{"compound": "(010)-oriented V₅Ru₆Si surface", "space_group": "Cmmm", "system": "12.7 Å film", "method": "PBEsol", "density of electronic states g(E) within roughly 0.2 eV on either side of the Fermi level [states/eV per atom]": 1.038}
{"compound": "pyrite-type Ir₃Te₈", "space_group": "R3̄", "system": "Se_Te (4-fold site), 1 in 32", "method": "optB88-vdW", "remark": "doubtful: it includes the strain energy of another functional's geometry", "substitutional energy [eV]": 0.08}
{"compound": "(110)-oriented BaScAuTe₃ surface", "space_group": "Cmcm", "system": "4.2 Å film", "method": "HSE06", "remark": "doubtful: the cells may differ in a second way, such as a distortion that only some of them made, so their differences needn't come from the stated change", "E_vac − E_VBM [eV]": 4.79}
{"compound": "famatinite-type In₃GaAs₄", "space_group": "I4̄2m", "system": "V_Ga⁰, 32-atom cell", "method": "r2SCAN", "mean radial shift ⟨Δr⟩ of the defect's first neighbours (negative if inward) [Å]": -0.214, "max. displacement of host atoms [Å]": 0.217}
{"compound": "WFeCo2", "space_group": "P4/mmm", "system": "Mo substituting for W, 1 in 8", "method": "PET-OMAD-S (machine-learned potential)", "substitutional energy [eV]": 0.14}
{"compound": "BaTi₂Nb₂O₆", "space_group": "P4/mmm", "system": "V_Nb⁰, 33-atom cell", "method": "r2SCAN", "mean radial shift ⟨Δr⟩ of the defect's first neighbours (negative if inward) [Å]": 0.059, "max. displacement of host atoms [Å]": 0.161}
{"compound": "TiNb₂Ga₄", "space_group": "I4/mmm", "method": "MACE-MPA-0 (machine-learned potential)", "VRH shear modulus G [GPa]": 34.62, "E_VRH [GPa]": 95.29, "single-crystal elastic constant C11 [GPa]": 198.6, "single-crystal elastic constant C12 [GPa]": 122.3, "single-crystal elastic constant C13 [GPa]": 81.10, "single-crystal elastic constant C33 [GPa]": 195.2}
{"compound": "Ba4InO", "system": "(001) film, about 9 Å thick (on the ordered crystal's own axes), with Pb for the outermost Ba", "method": "HSE06", "calculated bandgap energy [eV]": 0.00}
{"compound": "LaBiO2Se", "space_group": "P21/m", "method": "PBEsol", "E_form [eV per atom]": -2.08}
{"compound": "(100)-oriented Ti₂VSi₂Ge surface", "space_group": "Cmmm", "system": "10.6 Å film", "method": "r2SCAN", "mean nearest-neighbour distance [Å]": 2.516, "film thickness (nucleus to nucleus) [Å]": 9.657, "minimum atomic pair distance r_min [Å]": 2.401}
{"compound": "Zn₈SeTe₇", "space_group": "Pmm2", "method": "HSE06", "calculated bandgap energy [eV]": 1.94}
{"compound": "LaY2Ga3N6", "space_group": "C2", "method": "r2SCAN", "remark": "doubtful", "orientationally averaged effective hole mass (harmonic average) [m_0]": 1.718}
{"compound": "(110)-oriented magnesium boronitride surface", "space_group": "P4/mmm", "system": "4.4 Å film", "method": "TPSS", "calculated Eg (direct) [eV]": 1.540}
{"compound": "(010)-oriented RhPt₂Ge₄ surface", "space_group": "C2/m", "system": "8.4 Å film", "method": "vdW-DF2", "remark": "doubtful: it includes the strain energy of another functional's geometry", "surface energy [J m⁻²]": 0.87}
{"compound": "Ba₂VS₄", "space_group": "P2₁/m", "system": "v_Ba⁰ (11-fold site), 28-atom cell", "method": "PBEsol+DMFT", "largest long-lived d-shell local moment in the paramagnetic state [Bohr magnetons]": 1.025, "maximum equal-time d-shell moment [Bohr magnetons]": 1.851}
{"compound": "Co3Ni2AgAl15", "space_group": "Cm", "method": "EAM (force field)", "remark": "doubtful: it relaxed to a cell whose proportions differ from the given one's by over 8%", "bulk modulus [GPa]": 94}
{"compound": "Sc2GeO5", "space_group": "C2/c", "method": "MACE-MPA-0 (machine-learned potential)", "mean atomic volume [Å³ per atom]": 13.0, "experiment": "volume 12.69 Å³/atom (diffraction)"}
{"compound": "TaPt2Si3", "space_group": "Pmc21", "method": "r2SCAN", "mean atomic volume [Å³ per atom]": 15.2}
{"compound": "(112̄0)-oriented InZnVF₆ surface", "space_group": "P312", "system": "8.0 Å film", "method": "PBEsol", "electron affinity (EA) [eV]": 4.51}
{"compound": "Sr₂NiPt₅Ga₈", "space_group": "Cm", "system": "middle pair", "method": "GAM", "remark": "doubtful: it includes the strain energy of another functional's geometry", "pair interaction energy (negative = attractive) [eV]": -0.415}
{"compound": "LaVO3", "space_group": "R-3c", "system": "neutral La-on-V antisite, 30-atom cell", "method": "r2SCAN", "remark": "not the ground state", "density of electronic states g(E) within roughly 0.4 eV on either side of the Fermi level [states/eV per atom]": 0.369, "DOS spin polarization near EF [%]": 99.99, "cell spin magnetic moment [Bohr magnetons]": 10, "maximum atom-resolved spin moment [Bohr magnetons]": 1.615}
{"compound": "TiNbCAs", "space_group": "P6̄m2", "system": "P_As (next to 6 Ti), 1 in 8", "method": "r2SCAN", "lattice parameter along the a axis [Å]": 3.271, "c-axis lattice parameter [Å]": 11.81, "mean dopant–neighbour distance over the 6 closest atoms [Å]": 2.556, "atomic volume change ΔΩ/Ω0 [%]": -0.638}
{"compound": "Ba2IrO6", "space_group": "Fm-3m", "system": "(110) surface, 8.6 Å film", "method": "PBEsol", "density of electronic states g(E) within roughly 0.2 eV on either side of the Fermi level [states/eV per atom]": 0.714}
{"compound": "(010)-oriented Ta₂Ni₂GeSi surface", "space_group": "Pmc2₁", "system": "14.1 Å film", "method": "HSE06", "calculated bandgap energy [eV]": 0.00}
{"compound": "Pt5SSe8Te", "space_group": "P3m1", "system": "neutral Pt vacancy (site 1 of 5), 45-atom cell, from the pure elements", "method": "rVV10", "defect formation enthalpy ΔHf [eV]": 2.48}
{"compound": "2H-copper(I) aluminate", "system": "Br_O, 1 in 16", "method": "r2SCAN+rVV10", "cell spin magnetic moment [Bohr magnetons]": 0.938, "maximum atom-resolved spin moment [Bohr magnetons]": 0.179}
{"compound": "TiPt₉Pd₂", "space_group": "P4/mmm", "system": "In_Pd, 1 in 4", "method": "PET-MAD-S 1.6 (machine-learned potential)", "substitutional energy [eV]": -1.57}
{"compound": "TiNb₂Si₂", "space_group": "P4/mbm", "method": "PBEsol", "single-crystal elastic constant C33 [GPa]": 323.1, "single-crystal elastic constant C44 [GPa]": 150.2, "VRH Poisson's ratio": 0.222, "aggregate compressional wave velocity VP [km s⁻¹]": 7.657, "shear sound speed (polycrystalline) [km s⁻¹]": 4.578, "Debye temperature (elastic) [K]": 607.9}
{"compound": "(0001)-oriented Ca₃Sn surface", "space_group": "P6₃/m", "system": "11.0 Å film", "method": "r2SCAN", "surface energy [J m⁻²]": 0.68}
{"compound": "cadmium(II) bromide", "space_group": "R3̄m", "system": "sheet, 4 layers", "method": "MVS", "remark": "doubtful", "orientationally averaged effective hole mass (harmonic average) [m_0]": 2.599}
{"compound": "Hf3ZrCo2", "space_group": "Pmc21", "system": "(110) surface, 3.8 Å film", "method": "PBEsol", "density of electronic states g(E) within roughly 0.2 eV on either side of the Fermi level [states/eV per atom]": 1.363}
{"compound": "Hf₂ZrCo₄Si₄", "space_group": "Immm", "system": "Hᵢ⁰, 33-atom cell, from the pure elements", "method": "vdW-DF-cx", "remark": "doubtful: it includes the strain energy of another functional's geometry", "defect formation enthalpy ΔHf [eV]": -0.05}